First-principles data

| formula | space group | system | method | remark | result | experiment |
|---|---|---|---|---|---|---|
| YLuCl2Br4 | C2 | +1.5% biaxial strain in the (001) plane | HSE06+BSE | doubtful | binding energy Eb of the lowest-energy direct exciton 1.296 eV; first bright exciton energy EX 4.336 eV; RI at 589 nm (incl. excitons) 1.940 | - |
| PbMgSe2 | Amm2 | - | evGW0@r²SCAN | - | computed band gap 1.33 eV | - |
| Al7 Ni5 | No. 38 | - | HSE06 | - | ΔEf -0.41 eV/atom | - |
| cubic perovskite SrNbO3 | Pm-3m | at 10 GPa | r2SCAN | - | cell volume per atom 12.6 Å³/atom | SrNbO3 (Pnma) at ambient pressure: volume = 13.07 Å³/atom (diffraction) |
| C2 Cr4 Ga1 Ni1 | No. 187 | ε_[11-20] = -0.75%, uniaxial | PBEsol | - | reflectance at 589 nm 59.08 %; n at 589 nm 3.383; optical extinction coefficient at a wavelength of 589 nm 3.722; n at 193 nm 1.665; optical extinction coefficient at a wavelength of 193 nm 2.878 | - |
| Cd3 S1 Sn1 Te3 | No. 156 | (11-20)-plane biaxial strain: -0.8% | HSE06 | - | computed band gap 0.47 eV | - |
| SrMgO2 | Cmcm | - | rigid-ion Morse (force field) | - | lowest optical-branch frequency at the BZ center (negative for an imaginary mode) -56.96 cm^-1 | - |
| As1 Bi1 Ga1 La1 | No. 20 | - | WC | doubtful | DOS near EF (about ±0.2 eV) 0.057 states/eV per atom | - |
| Ni1 Pt7 | No. 225 | ε_[111] = -2%, uniaxial | PBEsol+DMFT | - | computed band gap 0.00 eV | - |
| Mg3Nb2Se8 | C2/m | - | AM05 | - | computed band gap 1.27 eV | - |
| GaInPAs | Pmm2 | at 0.5 GPa | B1WC | - | computed smallest valence-to-conduction band gap at the same k-point 1.141 eV | - |
| TaAg6Sb | P4/mmm | - | optB86b-vdW | - | DOS near EF (about ±0.2 eV) 0.761 states/eV per atom | - |
| Ta3VCrN5 | R3m | - | r2SCAN | - | ΔEf -1.00 eV/atom | - |
| Sn2SeSO10 | C2 | at 6 GPa | PBEsol | - | cell volume per atom 12.6 Å³/atom | - |
| O1 Ti3 Zr1 | No. 221 | - | r²SCAN+rVV10 | - | DOS near EF (about ±0.2 eV) 0.699 states/eV per atom | - |
| C6H6In2F2O4 | No. 2 | at a pressure of 1 GPa | HSE06+D3 | - | computed smallest valence-to-conduction band gap at the same k-point 4.392 eV | - |
| Co1 Rh1 Se4 Ti1 | No. 8 | - | PET-OMat-S (machine-learned potential) | - | Hill-averaged shear modulus GH 33.85 GPa; VRH Young's modulus 86.00 GPa; VRH Poisson's ratio 0.270; longitudinal sound speed in the polycrystalline material 3.945 km s⁻¹; polycrystalline transverse sound velocity 2.213 km s⁻¹; θD from the mean sound velocity 279.6 K | - |
| C10H7I2NO3S | No. 2 | - | SevenNet-0+D3(BJ) (machine-learned potential) | doubtful: it relaxed to a cell whose proportions differ from the given one's by over 8% | lowest optical-branch frequency at the BZ center (negative for an imaginary mode) 17.84 cm^-1 | - |
| MgZnGe | P63/mmc | - | HSE06 | - | cell volume per atom 19.0 Å³/atom | - |
| SrCuMnGe2 | I-4m2 | - | PBEsol | without LO-TO splitting | highest Γ-point phonon frequency 248 cm^-1 | - |
| indium disilicate (In2Si2O7) | No. 11 | ε_[100] = +1.5%, uniaxial | r2SCAN | - | longest In bond length in the first coordination shell 2.511 angstrom; average Poisson strain -0.534 % | - |
| Fe2 Pd7 | No. 189 | - | PET-OMat-S (machine-learned potential) | - | elastic stiffness coefficient c44 34.75 GPa; VRH Poisson's ratio 0.344; longitudinal sound speed in the polycrystalline material 4.499 km s⁻¹; polycrystalline transverse sound velocity 2.194 km s⁻¹; θD from the mean sound velocity 298.8 K | - |
| BaAl2ZrO6 | R32 | - | WC | doubtful: it includes the strain energy of another functional's geometry | ΔEf -3.06 eV/atom | - |
| CsBrF2 | P63/mmc | - | HSE06 | - | ΔEf -1.84 eV/atom | - |